Simulation summary

formula  symmetry  system  measured  theory  remark  result
AlMo2Co3  P4/mmm  on the lattice of Ti3Mo2Al  -  DFT (r2SCAN)  -  elastic stiffness coefficient c13 37.28 GPa; elastic stiffness coefficient c33 118.2 GPa; elastic stiffness coefficient c44 61.75 GPa; maximum atom-resolved spin moment 1.941 Bohr magnetons; Poisson's ratio (Hill) 0.166; aggregate compressional wave velocity VP 4.282 km s⁻¹
antifluorite SnMg2  -  -  highest zone-centre phonon 221 cm⁻¹ (antifluorite, ceramic, 300 K, Raman spectroscopy)  DFT-LDA  without LO-TO splitting  highest-frequency Γ mode without LO–TO splitting 223 cm^-1
C14H16Cu2N8S4  P-1  at 1 GPa  -  PBEsol+SOC  -  net magnetization 0.05 Bohr magnetons per atom
PbTa2  I4/mmm  -  -  hybrid DFT (HSE06)  -  Debye temperature derived from elastic moduli 283.8 K